Simulation summary

compound; symmetry; system; functional; remark; result; observed
rhombohedral Bi2Te3; R-3m; -; revTPSS; -; "longitudinal speed of sound 2.46 km/s; transverse speed of sound 1.46 km/s; Debye temperature 142 K"; longitudinal speed of sound = 2600 m/s, or 2.6 km/s (bulk reference value), transverse speed of sound = 1.55 km/s (polycrystal, 300 K, resonant ultrasound), Debye temperature = 165 K (from elastic constants, ultrasound)
Ge3Mo5; #193; -; HSE06+D3; -; "lattice constant a 7.311 Å; lattice constant c 5.007 Å"; -
alpha-nickel(II) sulfide; #194; -; PBE+U; -; volume 15.2 Å³/atom; volume = 13.60 Å³/atom (diffraction)
Ni2Mo3O8; P63mc; -; MS2; -; volume 10.8 Å³/atom; -
Ba3Gd2P4S16; Pbcn; -; PBE+D3; -; energy of formation -1.25 eV/atom; -
lithiophilite (lithium manganese phosphate); -; r2SCAN+D3 geometry; hybrid DFT (HSE06); on the structure from r²SCAN+D3; electronic permittivity 2.81; -
NaClO3; P213; -; r2SCAN0; -; bulk modulus 31 GPa; bulk modulus = 25.6 GPa (298 K, adiabatic)
Ba5In4S7Te4; #44; -; PBE0; -; "lattice constant a 4.395 Å; lattice constant b 39.445 Å; lattice constant c 7.427 Å"; a = 4.376, b = 39.11, c = 7.345 Å (293 K, diffraction, on the paper's own axes)
vacancy-ordered double perovskite cesium tellurium bromide; -; -; PBE+D3; -; volume 36.7 Å³/atom; volume = 35.85 Å³/atom (diffraction)
tin selenohypodiphosphate; #14; -; revPBE; it relaxed far from the starting structure; theoretical least direct gap 1.50 eV; band gap = 1.73 eV (single crystal)
dichromium nitride; #162; -; LAK; -; spin moment of Cr 2.25 μB; -
lanthanum copper oxyselenide; #129; -; vdW-DF2; -; theoretical least direct gap 1.22 eV; band gap = 2.8 eV (direct)
FeGe3K2Se8; #4; -; optB86b-vdW; -; volume 28.1 Å³/atom; volume = 28.22 Å³/atom (153 K, diffraction)
rhombohedral gallium fluoride; -; -; DFT-PBEsol; -; "lattice constant a 4.996 Å; lattice constant c 13.131 Å"; a = 5.012, c = 12.99 Å (293 K, diffraction)
potassium ferrite; #61; -; revPBE; -; spin moment of Fe 3.27 μB; ordered moment = 3.91 μB (for Fe, neutron powder diffraction)
zircon-type terbium vanadate; -; -; optB88-vdW; 4f levels left out; theoretical band gap 2.88 eV; -